Zinc on the cobalt site in B2 FeCo (sublattice concentration 1/16) was studied in PBE, where its substitutional energy equals 0.50 eV. Experimentally, SnO2 (P42/mnm) has an ionisation energy of 8.6 eV. The (100) surface of rutile SnO2 [P42/mnm] (7.2 Å film) was studied in PBEsol, where its ionisation energy equals 8.00 eV. A (010) slab of Ga3InAs3Sb [Cm, No. 8] (10.4 Å thick) was studied in PBEsol, where its surface energy σ equals 0.55 J/m^2. In experiments on Al0.5Ga1.5O3 (alloy, monoclinic beta, C2/m), the band gap is 5.15 eV (film, XPS energy loss onset). AlGa3O6 [R3, No. 146] was studied in HSE06, where its computed largest E_g near the Fermi energy equals 5.276 eV and its computed electronic gap between occupied and empty levels equals 5.276 eV.